Task: estimate the DFT (PBEsol) result for a sheet of PdSeO3.
Answer: computed Eg^dir 1.365 eV

Task: estimate the DFT (PBEsol) result for tetragonal ordered Si0.25Ge0.75 [P-4m2, #115].
Answer: computed Eg^dir 0.570 eV

Q: What does revPBE give for ZnTiCSe [R3m] (on the lattice of ZnTiCS)?
A: The computed Eg^dir is 0.901 eV.

Q: What does HSE06@PBE give for a sheet of CdSe?
A: The computed Eg^dir is 2.414 eV.

Task: estimate the HSE06@PBE result for ZrCl4 [P2/c] (at 6 GPa).
Answer: computed Eg^dir 4.602 eV

Q: What does HSE06@PBE give for high quartz (SiO2) (pressurized to 5 GPa)?
A: The computed Eg^dir is 7.680 eV.
In the lab, SiO2 (P42/mnm) at ambient pressure shows an optical gap of 8.75 eV (single crystal, 290 K, optical absorption threshold).

Q: What does DFT (PBE) give for monoclinic Ge4HfSnO8 [P2/m, #10]?
A: The computed Eg^dir is 1.652 eV.

Task: estimate the hybrid DFT (HSE06) result for double perovskite Ba2ZnMoO6.
Answer: computed Eg^dir 3.559 eV

Q: What does PBE0@PBE give for orthorhombic InS [Pnnm, #58] (pressurized to 3 GPa)?
A: The computed Eg^dir is 2.571 eV.
In the lab, InS (orthorhombic, Pnnm) at ambient pressure shows a smallest direct gap of 2.58 eV (single crystal, 10 K, optical absorption).

Q: What does PBE0 give for orthorhombic ordered W0.75Mo0.25Se2 [Pmm2, #25] (pressurized to 6 GPa)?
A: The computed Eg^dir is 2.031 eV.

Task: estimate the HSE06@PBE result for rhombohedral NaAgClBr [R3m, #160] (+3% equibiaxial strain in (0001), other strain components zero).
Answer: computed Eg^dir 3.534 eV

Task: estimate the HSE06@PBE result for Li2TaNbO6 [R3] (+1% biaxial strain in the (0001) plane).
Answer: computed Eg^dir 6.001 eV